crystal	symmetry	system	method	remark	result	lab value
monoclinic ordered Hf$_{0.25}$Zr$_{0.25}$Ti$_{0.5}$Si$_{2}$	Cm	pressurized to 8 GPa	LDA	-	density of electronic states g(E) within roughly 0.4 eV on either side of the Fermi level 0.263 states/eV per atom	-
monoclinic Ge1 Ni2 Pt1 Si2	Pm	using the CoNi$_{2}$GeSi$_{2}$ cell parameters	vdW-DF-cx	-	density of electronic states g(E) within roughly 0.4 eV on either side of the Fermi level 0.264 states/eV per atom	-
hexagonal Co6 Ge3 Si3 Zr1	P-6m2	uniaxial strain ∥ [1-100]: +0.8%	LDA	-	density of electronic states g(E) within roughly 0.4 eV on either side of the Fermi level 0.666 states/eV per atom; strain energy 0.723 meV atom⁻¹; σ$_{uniaxial}$ (tensile > 0) 2.446 GPa	-
hexagonal C6 Nb5	P6$_{3}$/mcm	shear strain of +5.4% between the [11-20] and [0001] directions	GGA-PBEsol	-	density of electronic states g(E) within roughly 0.4 eV on either side of the Fermi level 0.331 states/eV per atom; strain energy 16.14 meV atom⁻¹; shearing stress 8.157 GPa	-
hexagonal ordered FeGe$_{0.5}$Si$_{0.5}$	P-6m2	-	GGA-PBE	-	density of electronic states g(E) within roughly 0.4 eV on either side of the Fermi level 0.779 states/eV per atom; degree of spin polarisation around E$_{F}$ -59.07 %; maximum atom-resolved spin moment 1.217 μB	-
monoclinic O4 Ru1 Ti1	P2$_{1}$/c	-	GGA-PBE	-	density of electronic states g(E) within roughly 0.4 eV on either side of the Fermi level 0.648 states/eV per atom; degree of spin polarisation around E$_{F}$ -19.06 %; maximum atom-resolved spin moment 0.369 μB	-
PbSn3S8	Cmmm	-	GGA-PBE	-	density of electronic states g(E) within roughly 0.4 eV on either side of the Fermi level 0.365 states/eV per atom	-
cubic H3 K1 Ti1	Pm-3m	-	LDA (VWN)	not the ground state; doubtful	density of electronic states g(E) within roughly 0.4 eV on either side of the Fermi level 0.683 states/eV per atom	-
CsCl-type TaW	-	-	GGA-PBEsol	-	density of electronic states g(E) within roughly 0.4 eV on either side of the Fermi level 0.710 states/eV per atom	-
cubic Ni1 Ti2	Fd-3m	pressurized to 3 GPa	WC	doubtful: the average over energy may be far from the value at the Fermi level itself, and can even change the other way	density of electronic states g(E) within roughly 0.4 eV on either side of the Fermi level 1.448 states/eV per atom	-
V4S3Se3Te2	Pm	-	LDA	-	density of electronic states g(E) within roughly 0.4 eV on either side of the Fermi level 0.673 states/eV per atom; degree of spin polarisation around E$_{F}$ -18.95 %; maximum atom-resolved spin moment 0.774 μB	-
NbFe6Ge6	P6/mmm	spins alternating (0001) planes	r2SCAN+rVV10	-	density of electronic states g(E) within roughly 0.4 eV on either side of the Fermi level 0.376 states/eV per atom; maximum atom-resolved spin moment 2.502 μB	NbFe6Ge6 (P6/mmm): ordered moment 2.05 μB (for Fe, 2 K, powder neutron diffraction)
D023 MnPd3	I4/mmm	spins alternating (100) planes	PW91	doubtful	density of electronic states g(E) within roughly 0.4 eV on either side of the Fermi level 0.767 states/eV per atom	-
tetragonal Al6 Ni2 Pt1 Rh3	P4mm	-	r2SCAN+rVV10	-	density of electronic states g(E) within roughly 0.4 eV on either side of the Fermi level 0.367 states/eV per atom	-
Zr2CN	P4/mmm	-	LDA	-	density of electronic states g(E) within roughly 0.4 eV on either side of the Fermi level 0.248 states/eV per atom	-
Ag2AlGaSe4	Aem2	-	PBE+D3(BJ)	doubtful	density of electronic states g(E) within roughly 0.4 eV on either side of the Fermi level 0.031 states/eV per atom	-